First-principles data

double perovskite FeNaCs2Cl6 by revPBE -> highest phonon at Γ with LO-TO splitting 251 cm⁻¹
Cs3Sb2I9 (space group P-3m1) by revPBE -> computed least direct gap 1.88 eV
pyrochlore Zr2La2O7 by r²SCAN+rVV10 -> cohesive energy 7.52 eV per atom
Rb2In2Te6O16 (space group P-1), geometry: r2SCAN by evGW0 -> computed band gap 5.4 eV
LaFe4Sb12 (space group Im-3) by BEEF-vdW -> spin moment of Fe 0.39 μB
Ni3Sn-type Mg0.75Cd0.25 by r²SCAN+D4 -> longitudinal speed of sound 4.74 km/s, transverse speed of sound 2.70 km/s, Debye temperature 322 K [experiment: Debye temperature = 290 K (calorimetric, low-temperature limit)]
9R-BaRuO3 (space group R-3m) by MS2 -> lattice constant a 5.758 Å, lattice constant c 21.478 Å [experiment: a = 5.747, c = 21.602 Å (9R)]
zinc-blende CdTe (space group F-43m) by r²SCAN+D3 -> volume 35 Å³/atom [experiment: volume = 34.01 Å³/atom (diffraction)]
chalcopyrite InCuTe2 by BEEF-vdW -> isotropic shear modulus 17.7 GPa, isotropic Young's modulus 46.0 GPa, isotropic Poisson's ratio 0.301, elastic constant C11 53.2 GPa, elastic constant C12 31.6 GPa, elastic constant C13 30.9 GPa [experiment: Young's modulus = 64 GPa (chalcopyrite, ultrasound), Poisson's ratio = 0.313]
Cu2BaGeS4 (space group P3121) by r²SCAN+D3 -> computed least direct gap 1.54 eV [experiment: band gap = 2.47 eV (powder)]
InTe (space group Fm-3m) by PBE0 -> TO phonon at Γ 79.5 cm⁻¹
lacunar spinel Mo4GaS8 (space group F-43m) by HSE -> computed band gap 0.8 eV
VAlTe2O8 (space group P21/c) by AM05 -> lattice constant a 8.097 Å, lattice constant b 4.851 Å, lattice constant c 17.604 Å, cell angle β 112.53 degrees [experiment: a = 7.935 Å (298 K, X-ray diffraction, on the paper's own axes)]
In2HgTe4 (space group I-42m) by vdW-DF2 -> formation energy -0.2 eV/atom
xenotime TbPO4 by rev-vdW-DF2 (remark: without LO-TO splitting) -> highest zone-center phonon 1021 cm-1 [experiment: highest zone-centre phonon = 1048 cm⁻¹ (295 K, micro-Raman)]
BIBO (BiB3O6) by RPBE (remark: it relaxed far from the starting structure) -> volume 13 Å³/atom [experiment: volume = 11.13 Å³/atom (diffraction)]
KCN (space group Pmmn) by HSE -> bulk modulus 16 GPa [experiment: KCN (NaCl type, Fm-3m): bulk modulus = 14.3 GPa]
Ni2SiO4 spinel by r²SCAN+D3 -> bulk modulus 236 GPa [experiment: bulk modulus = 223 GPa (powder X-ray diffraction under hydrostatic pressure)]
cubic Co3O4 by PBEsol, Reuss's bound at 300 K, on the crystal relaxed again in that -> bulk modulus 228 GPa [experiment: bulk modulus = 190.5 GPa (polycrystal, 295 K, resonant ultrasound spectroscopy)]
pseudo-hollandite Cr5TlSe8 by BEEF-vdW -> lattice constant a 19.168 Å, lattice constant b 3.714 Å, lattice constant c 9.178 Å, cell angle β 105.25 degrees [experiment: a = 18.699, b = 3.594, c = 8.942 Å (diffraction, on the paper's own axes)]
NaMgF3 (space group Pnma) by RPBE -> isotropic shear modulus 37.6 GPa, isotropic Young's modulus 93.2 GPa, isotropic Poisson's ratio 0.239, elastic constant C11 113 GPa, elastic constant C12 34.9 GPa, elastic constant C13 36.9 GPa [experiment: shear modulus = 46.7 GPa (orthorhombic perovskite, single crystal, 298 K, isotropic average)]
BaMn2P2 (space group I4/mmm) by vdW-DF3-opt2 -> spin moment of Mn 1.43 μB [experiment: ordered moment = 4.2 μB (ThCr2Si2-type tetragonal, powder, for Mn, neutron diffraction)]
Hg3AsS4Cl (space group P63mc), geometry: r2SCAN by mTASK -> computed least direct gap 2.85 eV
MAX-phase AlCr2C by BLYP (remark: in its own antiferromagnetic order) -> magnetic moment 0.0 μB/atom